compound & symmetry & system & observed & method & result \\
\hline
ScRh$_{3}$O$_{6}$ & C2/m & - & - & r2SCAN & formation energy -1.55 eV per atom \\
matlockite-type barium fluoride iodide & P4/nmm & - & volume = 28.74 Å³/atom (diffraction) & r²SCAN+rVV10 & atomic volume 28.5 Å³/atom \\
YCrB$_{4}$ & Cmmm & - & - & r2SCAN & total magnetic moment per atom 0.00 μB/atom \\
Zr$_{6}$AgBi$_{2}$ & P-62m & - & - & PBEsol & phonon-limited resistivity along the most conductive direction at 300 K 30.10 μΩ-cm; ratio of the largest to the smallest principal resistivity 5.52; electron-phonon resistivity at 77 K in the Ziman approximation 12.08 μΩ-cm; phonon-limited (1/ρ)(dρ/dT) at T = 300 K 0.352 % per K; τ$_{Drude}$(300 K) 8.9 fs; plasma frequency (PBEsol) 2.88 eV \\
half-Heusler TaCoSn & - & element: Sn & - & PBEsol, harmonic & softest optical mode frequency at q = 0 in GGA-PBEsol (negative if unstable) 185 cm^-1; PBEsol wavenumber of the highest mode at q = 0 with no LO-TO correction 263 cm^-1; PBEsol-calculated frequency of the lowest-lying cell-doubling phonon (negative for an unstable mode) 95 cm^-1; GGA-PBEsol frequency of the leading phonon instability (negative, 0 if absent) 0 cm^-1; maximum phonon frequency (PBEsol) 314 cm^-1; PBEsol mean phonon frequency ⟨ω⟩ 185 cm^-1 \\
BaCdAsI & P-3m1 & carriers: electrons & - & a model fitted to full electron-phonon transport (PBEsol, on bands fitted to HSE06's) & optimal orientation-averaged n-type S²σ from a model fitted to full e-ph matrix elements 8.9 μW/(cm K²) \\
SrAg$_{2}$GeS$_{4}$ & I222 & - & SrAg2GeS4 (tetragonal): band gap = 1.73 eV & r²SCAN with spin-orbit coupling & E$_{g}$ (r2SCAN+SOC) 0.82 eV \\
scandium thiophosphate & P4/nbm & - & - & r²SCAN+D4 & static relative permittivity 12.8 \\
AuSn2P & R-3m & - & - & r²SCAN+rVV10 & total magnetic moment per atom 0.00 μB/atom \\
antimony monophosphide & Fm-3m & - & - & r2SCAN & atomic volume 22.0 Å³/atom \\
In$_{2}$HfBr$_{6}$ & P-3 & - & - & HSE06 & calculated minimum direct band gap 3.49 eV \\
ScAuSi & P-6m2 & - & - & r2SCAN & crystal density 8.44 g/cm3; E$_{hull}$ (compound itself excluded from the hull) -56 meV atom⁻¹; total density of states (TDOS) at E$_{F}$ 0.12 per eV per atom \\
Li$_{3}$AlAs$_{2}$ & Ibam & - & - & r2SCAN & high-frequency dielectric constant ε$_{∞}$ 7.63 \\
6H-barium metagermanate & - & - & - & r2SCAN & total magnetic moment per atom 0.00 μB/atom \\
1H-CaAlSi & - & - & - & r2SCAN & atomic volume 22.3 Å³/atom \\
Rb2LiAlH6 & Fm-3m & - & - & r²SCAN+rVV10 & crystal density 2.71 g/cm3; E$_{hull}$ (compound itself excluded from the hull) 23 meV atom⁻¹; E$_{coh}$ 2.46 eV per atom \\
KCu$_{3}$S$_{2}$ & C2/m & - & band gap = 1.46 eV (powder, UV-vis absorption) & r2SCAN & calculated minimum direct band gap 0.81 eV \\
Hg$_{2}$CdSe$_{2}$I$_{2}$ & P-4m2 & - & - & r²SCAN+rVV10 & total magnetic moment per atom 0.00 μB/atom \\
Li$_{2}$Ga$_{3}$SbO$_{8}$ & R-3m & - & - & Boltzmann equation in r²SCAN & fractional contribution of intermode tunnelling to κ$_{ph}$ at T = 300 K from the phonon Boltzmann equation in r2SCAN 3 %; r2SCAN BTE lattice thermal conductivity at 300 K, averaged over x, y and z 13.85 W/(m·K); lattice thermal conductivity anisotropy κ$_{max}$/κ$_{min}$ at 300 K (r2SCAN) 1.2; κ$_{lat}$ along the lowest-conductivity axis (T = 300 K, r²SCAN) 13.13 W/(m·K); mode-averaged phonon linewidth normalized by frequency at 300 K with the r2SCAN meta-GGA 1.6 % \\
TiMoTc2 & Fm-3m & - & - & anisotropic Eliashberg theory in PBEsol & critical temperature within the anisotropic Migdal–Eliashberg formalism 0.0 K \\
LiGd$_{2}$S$_{3}$ & C2/c & - & - & time-dependent LDA & main EELS peak energy (TDDFT) 17.1 eV \\
Ta4NiGe & I422 & - & - & r2SCAN & total density of states (TDOS) at E$_{F}$ 0.47 per eV per atom \\
Ag$_{2}$PdCl$_{6}$ & R-3 & - & - & LDA & atomic volume 20.4 Å³/atom \\
BaHSI & R3m & - & - & r2SCAN & high-frequency dielectric constant ε$_{∞}$ 3.29 \\
Li$_{3}$BaCd$_{2}$ & P6/mmm & wavelength: 555, thickness: 10 & - & PBEsol & polarised reflectance contrast ΔR at 555 nm 25 points \\
Li$_{3}$MgPd$_{2}$Si$_{2}$ & P-4m2 & - & - & r2SCAN & total magnetic moment per atom 0.00 μB/atom \\
TiMoReAl & F-43m & - & - & PBE & atomic volume 15.1 Å³/atom \\
NiRhH$_{2}$ & R-3m & - & - & PBEsol & atomic volume 7.1 Å³/atom \\
Ba2Ge3Te & Cmcm & - & - & r²SCAN+rVV10 & crystal density 5.53 g/cm3; E$_{hull}$ (compound itself excluded from the hull) 71 meV atom⁻¹; E$_{coh}$ 4.15 eV per atom; total density of states (TDOS) at E$_{F}$ 0.26 per eV per atom \\
InS & C2/m & - & InS (orthorhombic, Pnnm): band gap = 1.9 eV & rev-vdW-DF2 & calculated bandgap 0.81 eV \\
YAlSi & Cmcm & - & - & r²SCAN+rVV10 & crystal density 4.09 g/cm3; E$_{hull}$ (compound itself excluded from the hull) -9 meV atom⁻¹; E$_{coh}$ 4.99 eV per atom; total density of states (TDOS) at E$_{F}$ 0.28 per eV per atom \\
KNaSn2Br6 & R3 & - & - & r2SCAN & atomic volume 35.6 Å³/atom \\